DFT results

DFT-HSE06 gives F substituting for N (next to 6 Hf) in Hf3ZrN2 (P-3m1) (1 in 12) a substitutional energy of 0.59 eV.

PBEsol+DMFT predicts that the (110) surface of TiNbO4 (I41md) (4.7 Å film) has a max. long-lived d moment (PM state) of 0.431 μ_B, a max. d-shell μ_inst of 1.477 μ_B and a QP mass enhancement of 1.623.

DFT-HSE06 gives substitutional silver on the lead site in Au2PbY2 (P42/mnm) (site fraction 1/8) an electronic DOS in a window of about ±0.4 eV centered on the Fermi energy of 0.421 states/eV per atom.

DFT-HSE06 gives a Cl3K2Tl(001) slab (Immm) (6.7 Å thick film) a computed E_g of 4.42 eV.

WC gives Nb2VGa3F18 (P-1) (remark: doubtful) a direction-averaged hole mass m_h (harmonic mean) of 1.034 m0.

DFT-r2SCAN gives a neutral selenium-on-zinc antisite defect (site 2 of 3) in CdS5SeZn5 (R3) (calculated in a cell of 24 atoms) an avg. 1NN radial relaxation around the defect (+ outward, − inward) of 0.181 Å and a maximum host-atom displacement Δr_max of 0.357 Å.

DFT (LDA) predicts that a CeCoSb2(101) slab (P4/nmm) (7.8 Å thick film) has a WF of 4.44 eV.

r²SCAN+D4 predicts that a neutral Br vacancy (site 1 of 2) in SbBrCl3 (P1) (30-atom cell) has a computed maximum bandgap in the neighbourhood of the Fermi energy of 1.532 eV and a computed highest occupied to lowest unoccupied eigenvalue gap of 0.535 eV.

OFR2 gives neutral interstitial oxygen in InNScZr2 (P4/mmm) (30-atom host supercell, chemical potentials taken from the elemental phases) (remark: doubtful: it includes the strain energy of another functional's geometry) an E_form of -4.06 eV.

DFT-HSE06 predicts that a Ba2SeTe(11-20) slab (R-3m) (4.8 Å thick film) has a computed E_g of 3.15 eV.

DFT-HSE06 gives neutral interstitial boron in B2Co9Ge4 (I-42m) (calculated in a cell of 30 atoms) an electronic DOS in a window of about ±0.4 eV centered on the Fermi energy of 0.170 states/eV per atom, a spin polarisation of the electronic states near the Fermi level of 18.54 %, a net spin magnetic moment per cell of 16.58 μ_B and a maximum atom-resolved spin moment of 1.389 μ_B.

PBEsol+DMFT gives FeCo2Ge (Fm-3m) a max. long-lived d moment (PM state) of 2.536 μ_B and a max. d-shell μ_inst of 2.733 μ_B.

N12 predicts that Al3As2InSb2 (Cm) has a computed E_g of 0.63 eV.

r²SCAN+SOC predicts that substitutional gallium on the silicon site (site 3 of 5) in CSi5 (P2/m) (site fraction 1/20) has an electronic DOS in a window of about ±0.4 eV centered on the Fermi energy of 0.144 states/eV per atom.

DFT-PBEsol predicts that protactinium tetrachloride (PaCl4) (I41/amd) has a mean atomic volume of 25.7 Å3/atom. As measured, PaCl4 (I41/amd) has a volume of 26.25 Å³/atom (diffraction).

DFT-r2SCAN predicts that Co5CuNi (R3m) has a unit-cell edge length a of 2.474 Å, a c lattice constant of 42.98 Å, a crystallographic density D_x of 9.113 g/cm³, an average nearest-neighbor distance of 2.467 Å and a shortest nearest-neighbor distance of 2.458 Å.

DFT-r2SCAN gives a neutral magnesium vacancy in MgZr3 (Pmmn) (calculated in a cell of 32 atoms) an avg. 1NN radial relaxation around the defect (+ outward, − inward) of -0.016 Å and a maximum host-atom displacement Δr_max of 0.057 Å.

r²SCAN+D3(BJ)-ATM predicts that ScAl3As4S16 (I-4) has a CBM effective mass of 0.70 m0.

DFT-r2SCAN predicts that a (001) slab of kullerudite (nickel diselenide) (9.1 Å thick film) has a computed E_g of 0.00 eV.

GW (G₀W₀@PBEsol) predicts that ScAgV2O7 (C2) has a computed maximum bandgap in the neighbourhood of the Fermi energy of 4.291 eV and a computed highest occupied to lowest unoccupied eigenvalue gap of 4.291 eV.

PET-OMAD-S (machine-learned potential) gives TaVCu (Cmmm) a mean atomic volume of 14.0 Å3/atom.

r²SCAN+D3(BJ)+SOC predicts that Ti16Cu2Ag9 (C2/m) (far pair) has an electronic DOS in a window of about ±0.4 eV centered on the Fermi energy of 0.784 states/eV per atom and a defect–defect interaction energy (negative if attractive) of 0.072 eV.

DFT-r2SCAN predicts that an AlO3Sn(11-20) slab (P-31m) (5.0 Å thick film) has an E_vac − E_CBM of 3.95 eV.

AM05 predicts that a N2NbY(100) slab (Pnma) (11.2 Å thick film) (remark: doubtful: it includes the strain energy of another functional's geometry) has a γ_surf of 2.81 J/m^2.